Computed values

Crystal	Symmetry	Case	Functional	Remark	Cell volume per atom [A^3/atom]	observed
Gd3AlO	P-4m2	-	PBEsol	-	21	-
AuCu₆Zn	P4/mmm	-	r2SCAN	-	13	-
In4Sn2SeS	I-4	-	r2SCAN+rVV10	-	32	-
HfTiNbN3	I4mm	-	r2SCAN+SOC	-	11	-
MgCdZn3O5	R3m	-	Hartree-Fock+SOC	-	13	-
Ir₂CuZn	P4mm	-1.5% [100] uniaxial strain	vdW-DF2	-	15	-
BaSnF6	R-3m	-	LDA	-	14	-
MgZn₂Ga₃	Cmmm	-	r2SCAN	-	17	-
FeSi₂	I4/mcm	-	r2SCAN+rVV10	not the ground state	12	FeSi2 (P4/mmm): volume 12.47 Å³/atom (diffraction)
B3 MgSe	-	biaxial ε_∥ = -2.25%, (110) plane	r2SCAN	-	26	-
matlockite-type SrFBr	P4/nmm	-	HSE06	-	22	-
BiRhI₆	C2	-2.25% [100] uniaxial strain	HSE06+D3(BJ)	-	36	-
Hf2Pt2TlSb	I-42d	-	r2SCAN+D3(BJ)	-	21	-
WMo₂STe₃Se₂	Cm	-	r2SCAN+rVV10	-	23	-
SnPt₂Se₆	R3̄	-	r2SCAN+D3(BJ)	-	23	-
Sn₂S₂SeTe	P3m1	-0.5% [11̄00] uniaxial strain	r2SCAN+D3(BJ)	-	26	-